GGA-PBE run on Mn3AlC in Pm-3m, -2.4% uniaxial strain along [110] finished: V/N = 11 Å³ per atom
GGA-PBEsol run on W2CrMoO12 in Imm2, at 16 GPa finished: V/N = 12 Å³ per atom
PET-OMAD-S (machine-learned potential) run on AlB3N4 in P-43m finished: V/N = 7 Å³ per atom
PET-OMAD-S (machine-learned potential) run on ordered Sn0.25Si0.25Ge0.5 in P3m1 finished: V/N = 25 Å³ per atom
GGA-PBEsol run on Zr5Ge3 in P6_3/mcm finished: V/N = 19 Å³ per atom
LDA run on wurtzite zinc sulfide, +1.5% uniaxial strain along [1-100] finished: V/N = 19 Å³ per atom; vs lab value: unstrained ZnS (P63mc): volume 19.81 Å³/atom (diffraction)
GGA-PBEsol run on Co4NiSi10 in Immm finished: V/N = 13 Å³ per atom
MACE-MPA-0 (machine-learned potential) run on VO2 in I4/mmm, -1% biaxial strain in the (100) plane finished: V/N = 24 Å³ per atom; vs lab value: unstrained VO2 (P21/c): volume 9.79 Å³/atom (diffraction)
PBEsol+U run on wurtzite ZnO in P63mc finished: V/N = 11 Å³ per atom; vs lab value: volume 11.90 Å³/atom (293 K, diffraction)
GFN1-xTB (tight binding) run on RhCo3Si4 in R3, +1.6% biaxial strain in the (0001) plane finished: V/N = 12 Å³ per atom
CHGNet 0.3.0 (machine-learned potential) run on CuAu-ordered Ga0.5Al0.5As finished: V/N = 24 Å³ per atom
PET-OMat-S (machine-learned potential) run on CdBe4SSe4 in Imm2 finished: V/N = 19 Å³ per atom
PET-MAD-S 1.6+D3(BJ) (machine-learned potential) run on ordered In0.125Ga0.875P in P3m1 finished: V/N = 21 Å³ per atom
MACE-MPA-0 (machine-learned potential) run on Na2GeSnO4 in P-6m2 finished: V/N = 15 Å³ per atom
optB88-vdW run on Hg3SeTe2 in P3m1, -1.2% uniaxial strain along [0001] finished: V/N = 34 Å³ per atom
GGA-PBEsol run on Zr3Ga2 in P4/mbm, -0.75% biaxial strain in the (001) plane finished: V/N = 19 Å³ per atom; vs lab value: unstrained Zr3Ga2 (P4/mbm): volume 19.94 Å³/atom (diffraction)